Calculated properties

We ran rev-vdW-DF2+U on MnZrO3 (space group R-3, rhombohedral) (on the lattice of MnTiO3) and found that its magnetic moment is 0.00 μB per atom.

When Mo3Si (space group Fm-3m) is calculated with MS2, the DOS near E_F (about ±0.2 eV) is 0.671 states/eV per atom and the Fermi-surface average of v_F is 4.716 10⁵ m/s.

When Na2SrV2O7 (space group I4/mmm, tetragonal) is calculated with PBE+U, the atomic volume is 12.1 Å^3/atom.

When HfSnSe4 (space group Cmmm, orthorhombic) is calculated with GGA-PBEsol, the atomic volume is 26.3 Å^3/atom.

We ran GGA-PBE on Ge3TiO8 (space group Cmmm, orthorhombic) (remark: doubtful) and found that its unit-cell edge length a is 8.633 Å, its lattice parameter b is 10.04 Å and its mean distance between the germanium site and the 8 closest atoms is 2.202 Å.

We ran r2SCAN meta-GGA on HfSi3C4 (space group P3m1, trigonal) and found that its atomic volume is 11.6 Å^3/atom.

Experimentally, MnTe2 (Pa-3) has a volume of 27.89 Å³/atom (diffraction). When MnTe2 (space group Fd-3m, cubic) is calculated with GGA-PBE, the atomic volume is 27.1 Å^3/atom.

When ordered Mg0.25Zn0.75O (space group P3m1, trigonal) (+1% biaxial strain in the (11-20) plane) is calculated with GGA-PBEsol, the unit-cell edge length a is 3.267 Å, the lattice parameter c is 10.47 Å, the mass per unit volume is 4.933 g/cm³, the mean nearest-neighbour (NN) spacing is 1.979 Å, the minimum distance from Mg to its nearest neighbors is 1.966 Å and the distance from magnesium to the furthest atom in its first coordination sphere is 1.992 Å.